| Formula | Symmetry | Method | Shear modulus [GPa] | Young's modulus [GPa] | measured |
|---|---|---|---|---|---|
| calcite-type aluminum orthoborate | R-3c | r²SCAN+rVV10 | 156 | 381 | - |
| GaGeMn | Immm | r²SCAN | 44 | 110 | - |
| O6SnV2 | P-31m | r²SCAN+rVV10 | 115 | 297 | - |
| AlB2-type tantalum diboride | - | GGA-PBEsol | 215 | 527 | shear modulus 228 GPa (powder), Young's modulus 550 GPa |